Task: estimate the r²SCAN result for orthorhombic platinum silicide(001) surface [No. 62] (12.0 Å thick layer).
Answer: density of states N(E) averaged over approximately E$_{F}$ ± 0.2 eV 0.277 states/eV per atom

Q: What does GGA-PBE give for Ag2Au3Bi [R32]?
A: The volume is 20.2 A^3/atom.

In the lab, GeP (C2/m) shows a band gap of 0.9 eV.
Q: What does HSE06@PBE give for germanium phosphide [No. 12]?
A: The theoretical E$_{g}$ is 0.74 eV.

Task: estimate the GGA-PBEsol result for LaPt4In [F-43m].
Answer: density of states N(E) averaged over approximately E$_{F}$ ± 0.4 eV 0.441 states/eV per atom

Task: estimate the LDA result for CoIr$_{3}$Si$_{4}$ [No. 6].
Answer: enthalpy of formation -0.70 eV atom⁻¹

Task: estimate the r²SCAN result for a sheet of SSeW [No. 164] (3-layer slab) (remark: doubtful).
Answer: E$_{vac}$ − E$_{VBM}$ 5.34 eV

Task: estimate the LDA result for Ga5P3As2 [R3m] (remark: doubtful: it includes the strain energy of another functional's geometry).
Answer: enthalpy of formation -0.36 eV atom⁻¹

Task: estimate the GGA-PBE result for Sn substituting for Sb in Na3SbO4 [P-43n] (1 in 4) (remark: doubtful: it includes the strain energy of another functional's geometry).
Answer: energy of substitution 2.21 eV

Task: estimate the GGA-PBEsol result for Sb substituting for Se in a sheet of HfSe2 (under -0.8% of biaxial strain in its plane, 1 in 24) (remark: doubtful).
Answer: energy of substitution 2.45 eV

Q: What does r²SCAN give for B$_{6}$CoFeNi$_{4}$ [No. 8] (remark: doubtful: it includes the strain energy of another functional's geometry)?
A: The enthalpy of mixing ΔH$_{mix}$ from the C2/m end members CoNi$_{2}$B$_{3}$ and FeNi$_{2}$B$_{3}$ is -4.131 meV per atom.

Q: What does GGA-PBE give for a sheet of ordered InTe$_{0.5}$S$_{0.5}$?
A: The E$_{vac}$ − E$_{VBM}$ is 5.27 eV.

Task: estimate the SevenNet-l3i5+D3(BJ) (machine-learned potential) result for the neutral point defect v$_{Nb}$ in ordered Ta$_{0.75}$Nb$_{0.25}$N [No. 35] (32 atoms per supercell, pure elements as reference).
Answer: formation energy E$_{f}$ 3.55 eV

Task: estimate the r²SCAN result for beta-pentalithium aluminate(010) surface (12.8 Å thick layer).
Answer: E$_{vac}$ − E$_{VBM}$ 5.04 eV

Q: What does PBE+D4 give for a sheet of ordered GaTe$_{0.25}$Se$_{0.5}$S$_{0.25}$ [No. 10] (2-layer slab)?
A: The E$_{vac}$ − E$_{VBM}$ is 5.18 eV.

Q: What does SevenNet-l3i5+D3(BJ) (machine-learned potential) give for ordered W$_{0.25}$Mo$_{0.75}$S$_{1.5}$Te$_{0.5}$ [No. 6]?
A: The enthalpy of formation is -0.77 eV atom⁻¹.

Q: What does GGA-PBE give for Sc substituting for Ca in cubic perovskite CaSnO3 [Pm-3m] (1 in 8) (remark: doubtful)?
A: The M$_{tot}$ per cell is 0.481 Bohr magnetons and the maximum local spin moment is 0.408 Bohr magnetons.